compound & symmetry & method & total magnetic moment per atom [μ_B/atom] & measured \\
\hline
CoPd₂S₄ & #74 & DFT (r2SCAN) & 0.00 & - \\
MgCrV(PO4)2F2 & P1 & r2SCAN+U & 0.33 & - \\
Co2Ni2Pt3 & C2/m & DFT (r2SCAN) & 0.94 & - \\
TlCoPaSe₃ & #63 & r2SCAN+rVV10 & 0.17 & - \\
NiRh2Ir2 & Immm & DFT (r2SCAN) & 0.08 & - \\
CuV₂Te₂O₁₀ & #2 & DFT (r2SCAN) & 0.00 & - \\
K₂Mn(SO₄)₂·2H₂O & #2 & r2SCAN+U & 0.00 & - \\
CoFeF₄ & #30 & r2SCAN+U & 0.00 & - \\
Na₃Mg₂NpO₆ & #12 & r2SCAN+U & 0.17 & - \\
Mn₂Ga₃ & #83 & DFT (r2SCAN) & 0.00 & - \\
CrMn3Ge & Cm & DFT (r2SCAN) & 0.00 & - \\
BaPuO4 & Pbcm & DFT (r2SCAN) & 0.33 & - \\
Ti₅VCo₆ & #71 & DFT (r2SCAN) & 0.57 & - \\
YCo₃ & #63 & DFT (r2SCAN) & 1.05 & YCo3 (R-3m): saturation moment per atom = 0.38 μB (crystalline, average Co moment) \\
Fe₃NiN & #63 & DFT (r2SCAN) & 1.79 & Fe3NiN (Pm-3m): saturation moment per atom = 1.43 μB (powder) \\
Ta6W5Cr & Immm & DFT (r2SCAN) & 0.00 & - \\